PET-OMAD-S (machine-learned potential) run on MoPbO4 (P213, No. 198) finished: volume = 16.5 Å³ per atom [measured: MoPbO4 (I41/a): volume 14.90 Å³/atom (diffraction)]
MS2 run on LiHfIrSi (F-43m, No. 216) finished: volume = 14.4 Å³ per atom
BLYP run on Hf3TiP4 (P3m1, No. 156) finished: volume = 18.3 Å³ per atom
SCAN+rVV10 run on W4MoC4 (I4/m, No. 87) finished: volume = 10.9 Å³ per atom
MS-PBEl run on Ta4Cr3 (I4/mmm, No. 139) finished: volume = 15.0 Å³ per atom
GGA-PBEsol run on Hg2Ge2P3Sb (C2, No. 5) finished: volume = 24.1 Å³ per atom
SCAN run on RbNaCdSnS4 (I-4, No. 82) finished: volume = 27.2 Å³ per atom
GGA-PBEsol run on InMoO4F (C2/m, No. 12), -3% axial strain in the [001] direction finished: volume = 17.2 Å³ per atom